Calculated properties

* carbon dioxide-V: optB86b-vdW average volume per atom 7.6 A^3/atom [experimental value: CO2 (Pa-3): volume = 14.82 Å³/atom (150 K, diffraction)]
* orthorhombic Ga2AuMn4Hf2C3 in No. 63: r2SCAN average volume per atom 12.9 A^3/atom
* triclinic Ca5MgFe4C14O40 in No. 1: r²SCAN+U average volume per atom 11.7 A^3/atom
* YFeSi in Pnma: r2SCAN average volume per atom 18.0 A^3/atom